DFT results

crystal, space group, system, functional, remark, heat of formation [eV atom⁻¹], observed
TiV2NbO8, Cmm2, -, GGA-PBE, -, -2.57, -
Zr7NbC4, R3m, -, SevenNet-l3i5 (machine-learned potential), -, -0.66, -
CuSn3O4, P4mm, -, SevenNet-l3i5 (machine-learned potential), doubtful: it includes the strain energy of another functional's geometry, -1.07, -
ordered Ba0.5Ca0.5HfO3, Amm2, -, MACE-MPA-0 (machine-learned potential), -, -3.48, -
BiSb5Se6, P3m1, -, MACE-MPA-0+D3(BJ) (machine-learned potential), -, -0.28, -
β-PtZr, -, -, revPBE, -, -0.93, PtZr (Cmcm): formation enthalpy -190 kJ/mol
LuCdSn, F-43m, -, SevenNet-0 (machine-learned potential), -, -0.28, -
NbW2Al6, C222, -, MACE-MPA-0 (machine-learned potential), -, -0.14, -
Zn2SSe, P3m1, P3m1 order with 25% unlike pairs, PET-OMat-S (machine-learned potential), -, -0.75, -
Ni2Ag3, P-3m1, -, PET-OMat-S (machine-learned potential), -, 0.35, -
Pt2Co2SiGe3, Pm, -, PET-OMat-S (machine-learned potential), -, -0.42, -
AlN, P63/mmc, -, revPBE+D3(BJ), doubtful: it includes the strain energy of another functional's geometry, -1.29, "AlN (wurtzite, P63mc): formation enthalpy -318.4 kJ/mol (300 K)"
Bi2RuTiO6, R-3, -, GGA-PBE, doubtful: it includes the strain energy of another functional's geometry, -1.50, -
cristobalite-type BAsO4, -, -, r²SCAN, -, -1.83, -
Nb2WMoS8, Pmm2, -, r²SCAN+rVV10, -, -1.13, -
ordered Ga0.5Al0.5N, Pm, -, PET-OMAD-S (machine-learned potential), -, -0.77, -
SiNiGe, P63/mmc, -, SevenNet-l3i5 (machine-learned potential), -, 0.20, -
Cs2AuF4, I4/mmm, -, MS2, doubtful: it includes the strain energy of another functional's geometry, -1.91, -
wurtzite MgSe, P63mc, -, r²SCAN+D3(BJ), -, -1.47, "MgSe (rocksalt, Fm-3m): formation enthalpy -272.3 kJ/mol (298 K)"
VPdGe, P4/nmm, -, DFT-LDA, doubtful: it includes the strain energy of another functional's geometry, -0.29, -
Ti3Nb2N5, R-3m, -, GGA-PBEsol, -, -1.62, -
Fe23B3C3, R3m, -, GGA-PBE, -, -0.07, -
MnFePtNi, Pmmm, -, GGA-PBE, -, -0.15, -
Li9Si4, P63/mmc, -, MACE-MPA-0 (machine-learned potential), -, -0.25, -
FePtNi2, R-3m, -, r²SCAN, doubtful: it includes the strain energy of another functional's geometry, -0.03, -
ordered TlCl0.5Br0.5, Imma, -, PET-OMAD-S (machine-learned potential), -, -0.92, -
cubic perovskite CdTiO3, -, -, r²SCAN, doubtful: it includes the strain energy of another functional's geometry, -2.38, "CdTiO3 (R-3): formation enthalpy -1231 kJ/mol (298 K, Barin's thermochemical tables)"
Mg2CdGe3O6, Cm, -, rSCAN, doubtful: it includes the strain energy of another functional's geometry, -1.73, -
FeB-type LaCu, -, -, r²SCAN+rVV10, doubtful: it includes the strain energy of another functional's geometry, -0.16, -
cubic CsPbF3, Pm-3m, -, vdW-DF-cx, -, -2.68, -
CuFeSe2, R-3m, started as C2/m, GGA-PBEsol, -, -0.06, -
Rb2NaCo3F12, C2/m, -, PBE+U, -, -2.57, -